DFT results

rhombohedral GaAs (gallium arsenide) [R-3m] by LAK => mean atomic volume 24.4 Å3/atom [measured: GaAs (F-43m): volume 22.59 Å³/atom (diffraction)]
hexagonal Bi1 In1 Sr1 [P63/mmc] by PBE => mean atomic volume 34.1 Å3/atom
C54-titanium disilicide, +2% equibiaxial strain in (001), other strain components zero by LDA (remark: doubtful) => ΔE vs. the undeformed cell 11.47 meV per atom
tetragonal C2 Hf1 Ta1 [P4/mmm] by PBEsol => lowest optical-branch frequency at the BZ center (negative for an imaginary mode) 163.0 cm-1
orthorhombic ZnIn2O4 (zinc indate) [Pnma] by HSE06@PBE => theoretical minimum direct band gap 2.137 eV
hexagonal C2 N3 Nb4 Ti1 [P-6m2] by PBE => net magnetic moment μ 0.03 μ_B/atom
orthorhombic Nb1 Si6 W2 [Fmmm], +2% uniaxial deformation along [001] by LDA => DOS within ~0.2 eV of EF 0.275 states/eV per atom
monoclinic Ge3 O8 Si1 [P2/m], +1% (100) biaxial strain by r2SCAN => longest Si–neighbour distance in the first coordination sphere 1.826 Å, perpendicular strain ε⊥ along the (100) normal -1.031 %
monoclinic Cd1 Mg2 O4 Zn1 [Pm], [001], [010] shear strain component = +3.38% by AM05 => electron band mass 0.22 m₀
cubic VO2 (vanadium dioxide) [Fm-3m] by vdW-DF-cx+U => stiffness matrix element C12 104.7 GPa, stiffness matrix element C44 63.17 GPa, maximum local spin moment 1.282 μ_B, Poisson's ratio (Hill) 0.314, polycrystalline P-wave velocity 8.885 km/s, speed of sound (shear waves, polycrystal) 4.623 km/s
Sn2PbSi5 [Pm], on the lattice of Sn2GeSi5 by optB86b-vdW (remark: doubtful) => DOS within ~0.2 eV of EF 0.040 states/eV per atom
hexagonal Mo1 Ta1 Te4 [P-6m2] by r2SCAN => theoretical E_gap 0.00 eV
orthorhombic Al1 Co1 Ni1 Ti1 [Pmmm] by revPBE => theoretical E_gap 0.00 eV
tetragonal Fe1 Ni6 Pt1 [P4/mmm], +1% uniaxial deformation along [100] by PBEsol => net magnetic moment μ 0.83 μ_B/atom
TaNbO5 [Pm], +2% biaxial strain in the (001) plane by HSE06@PBE => theoretical E_gap 3.39 eV
half-Heusler VRuSb by PET-OMat-S+D3(BJ) (machine-learned potential) => polycrystalline shear modulus in the Voigt-Reuss-Hill approximation 43.22 GPa, polycrystalline Young's modulus (Hill) 119.0 GPa, stiffness matrix element C11 224.4 GPa, stiffness matrix element C12 129.2 GPa, stiffness matrix element C44 40.53 GPa, Poisson's ratio (Hill) 0.377
orthorhombic Co1 O4 Si1 Zn1 [Imma], -1% (100) biaxial strain by rigid-ion Morse (force field) => mean atomic volume 9.8 Å3/atom
monoclinic Co1 Fe1 Ni1 Pt1 [P2/m] by LDA => mean atomic volume 11.6 Å3/atom
trigonal Mo1 Se4 W1 [P-3m1], +0.5% (0001) biaxial strain by GFN1-xTB (tight binding) => ΔE vs. the undeformed cell 0.539 meV per atom, direction-averaged in-plane stress σip (positive for tension) 0.883 GPa
YAl3N4 [Cmmm], +1.5% biaxial strain in the (001) plane by PBE0@PBE => theoretical minimum direct band gap 3.716 eV
tetragonal C1 In3 Ni9 [P4/mmm] by MACE-MPA-0 (machine-learned potential) (remark: without LO-TO splitting) => top zone-centre optical mode 517 cm-1
alpha-cobalt [P63/mmc] by PBEsol (remark: doubtful) => Fermi velocity averaged over the Fermi surface 3.522 10⁵ m/s
rhombohedral Ga1 O3 Y1 [R32], ordering with R32 symmetry, 57% of pairs unlike by PBEsol => mean atomic volume 12.0 Å3/atom
hexagonal Ge1 Si1 [P63mc], [11-20], [1-100] shear strain component = +3% by Tersoff (force field) => ΔE vs. the undeformed cell 3.331 meV per atom, shearing stress (τ) 1.663 GPa
monoclinic Lu1 O3 Y1 [P21/m] by PBEsol => electron band mass 0.88 m₀
orthorhombic Cd1 In1 [Pmmn], -3% (001) biaxial strain by PBEsol => DOS within ~0.2 eV of EF 0.426 states/eV per atom, direction-averaged in-plane stress σip (positive for tension) -0.377 GPa
monoclinic Bi1 O10 Sb2 Ta1 [Pm] by PBE => ρ 6.288 g/cm^3, mean nearest-neighbor separation 1.979 Å, lattice constant a 3.916 Å, cell parameter along the b axis 3.964 Å, c lattice constant 13.50 Å, β (conventional cell) 90.04 degrees
PtPdTe4 [P2/m], +1% biaxial strain in the (001) plane by PBEsol => mean atomic volume 24.4 Å3/atom
rhombohedral Fe5 Pd3 Pt2 [R-3m], keeping the Fe5Mn3Pt2 lattice by PBE => mean nearest-neighbor separation 2.500 Å, average first-shell bond length around the Pd site 2.662 Å
hexagonal Al1 N2 Sc1 [P-6m2], [1-100], [0001] shear strain component = +1.5% by B3LYP => theoretical minimum direct band gap 3.652 eV
hexagonal Nb1 Se8 Sn3 [P-6m2], -2.4% uniaxial deformation along [11-20] by PBE+D3(BJ) => c lattice constant 23.66 Å, ρ 6.469 g/cm^3, mean nearest-neighbor separation 2.719 Å, minimum first-shell coordination distance d_min of Se 2.639 Å, longest Se–neighbour distance in the first coordination sphere 2.779 Å, mean transverse strain ε_trans 0.672 %
CsCl-type TiZn by PBE => polycrystalline shear modulus in the Voigt-Reuss-Hill approximation 49.53 GPa, polycrystalline Young's modulus (Hill) 129.7 GPa, stiffness matrix element C11 135.2 GPa, stiffness matrix element C12 102.0 GPa, stiffness matrix element C44 98.71 GPa, Poisson's ratio (Hill) 0.309